Simulation summary

- Ga7N3As4 in R3m, no. 160, under an applied pressure of 16 GPa: DFT-PBEsol calculated E_g 0.0 eV
- C30H12O4 in P-1, no. 2: r2SCAN+D3(BJ) calculated E_g 1.6 eV [experimental value: C30H12O4 (P-1): optical gap 2.2 eV (film, UV-vis absorption onset)]
- Fe3Ir in P4/mmm, +3.6% biaxial strain in the (001) plane, other dimensions held: DFT (LDA) calculated E_g 0.0 eV
- stannite-type Cu2HgGeS4, under uniaxial strain of -2% in the [100] direction: DFT-HSE06 calculated E_g 1.2 eV [experimental value: unstrained Cu2HgGeS4 (high-temperature orthorhombic, Pmn21): band gap 1.6 eV]
- Sn3P4 in P-43m, no. 215, under an applied pressure of 2 GPa: DFT-HSE06 calculated E_g 1.4 eV
- VPtSe3Te in Cm, no. 8, (100) biaxial strain, ε = +2%: r2SCAN+D3(BJ) calculated E_g 0.0 eV
- MgZn5S6 in C222, no. 21, under uniaxial strain of -2% in the [001] direction: evGW0@PBEsol calculated E_g 3.7 eV
- cubic Ti3Sb, (001) biaxial strain, ε = -0.8%: DFT-PBEsol calculated E_g 0.0 eV [experimental value: unstrained Ti3Sb (A15, Pm-3n): band gap 0 eV (a metal, no gap)]